{"compound": "tetragonal CaTiO3", "space_group": "I4/mcm", "experiment": "volume = 11.76 Å³/atom (298 K, diffraction)", "method": "DFT (PBEsol)", "mean atomic volume [Å³/atom]": 11.1}
{"compound": "bromoform (CHBr₃)", "space_group": "P6₃", "system": "at a pressure of 8 GPa", "method": "DFT (LDA)", "mean atomic volume [Å³/atom]": 16.2}
{"compound": "BNi₄Y", "space_group": "P6/mmm", "system": "+0.5% equibiaxial strain in (0001)", "method": "SevenNet-l3i5 (machine-learned potential)", "mean atomic volume [Å³/atom]": 12.5}
{"compound": "Al₄LaMo", "space_group": "Pmma", "method": "DFT (r2SCAN)", "mean atomic volume [Å³/atom]": 19.9}
{"compound": "CrNi3", "space_group": "Pmmm", "system": "+1% biaxial strain in the (001) plane", "method": "MEAM (force field)", "mean atomic volume [Å³/atom]": 11.3}
{"compound": "Hf₃Pt₆Ti", "space_group": "Amm2", "method": "DFT (r2SCAN)", "mean atomic volume [Å³/atom]": 17.1}
{"compound": "NS₂", "space_group": "P1̄", "system": "at a pressure of 4.5 GPa", "method": "HSE06+D3", "mean atomic volume [Å³/atom]": 15.5}
{"compound": "Al₄As₄GaSb", "space_group": "Imm2", "method": "DFT (r2SCAN)", "mean atomic volume [Å³/atom]": 24.0}
{"compound": "Br₂H₂OSZr₂", "space_group": "Pm", "method": "r²SCAN+D3(BJ)", "mean atomic volume [Å³/atom]": 17.1}
{"compound": "Mo₃S₆Te₂Ti", "space_group": "P3m1", "method": "r²SCAN+D3(BJ)", "mean atomic volume [Å³/atom]": 19.8}
{"compound": "C9H6AuClN3PS3", "space_group": "P-1", "system": "at 4 GPa", "experiment": "C9H6AuClN3PS3 (P-1) at ambient pressure: volume = 14.03 Å³/atom (100 K, diffraction)", "method": "HSE06+D3", "mean atomic volume [Å³/atom]": 11.8}
{"compound": "Li2AgAsI6", "space_group": "R-3", "system": "at 6 GPa", "method": "SevenNet-l3i5 (machine-learned potential)", "mean atomic volume [Å³/atom]": 27.1}
{"compound": "Cu2CrSe4", "space_group": "Fmm2", "method": "rev-vdW-DF2", "mean atomic volume [Å³/atom]": 21.8}
{"compound": "Os2Fe4GaSn", "space_group": "Amm2", "method": "DFT (PBEsol)", "mean atomic volume [Å³/atom]": 13.3}
{"compound": "C₆H₁₄N₄O₄Te₂", "space_group": "P1̄", "method": "rVV10", "mean atomic volume [Å³/atom]": 11.6}
{"compound": "BaBi₂In₄", "space_group": "C2/m", "method": "PET-OMAD-S (machine-learned potential)", "remark": "doubtful: it relaxed to a cell whose proportions differ from the given one's by over 8%", "mean atomic volume [Å³/atom]": 30.4}
{"compound": "In₄O₁₂ScY₃", "space_group": "Pm", "method": "MACE-MPA-0 (machine-learned potential)", "mean atomic volume [Å³/atom]": 13.2}
{"compound": "Ag₂Br₄KRb₅", "space_group": "C2/m", "system": "-1.5% strain applied along the [100] axis", "method": "DFT (r2SCAN)", "mean atomic volume [Å³/atom]": 42.2}
{"compound": "NiAl2", "space_group": "Fm-3m", "method": "HSEsol", "mean atomic volume [Å³/atom]": 14.6}
{"compound": "AgCuN₄P₂", "space_group": "I4̄", "method": "MACE-MPA-0 (machine-learned potential)", "mean atomic volume [Å³/atom]": 10.4}
{"compound": "C₂CaN₂S₂", "space_group": "C2/c", "experiment": "volume = 17.37 Å³/atom (diffraction)", "method": "DFT (r2SCAN)", "mean atomic volume [Å³/atom]": 17.3}
{"compound": "Ni₂Si₃", "space_group": "P4̄c2", "method": "MACE-MPA-0 (machine-learned potential)", "mean atomic volume [Å³/atom]": 12.6}
{"compound": "C₂₀H₁₆Br₄FeS₈Se₈", "space_group": "P1̄", "system": "+1% strain applied along the [010] axis", "method": "r²SCAN+D3(BJ)", "mean atomic volume [Å³/atom]": 15.8}
{"compound": "Fe₃MnPdPt₅", "space_group": "Pmm2", "method": "DFT (PBEsol)", "remark": "not the ground state", "mean atomic volume [Å³/atom]": 13.9}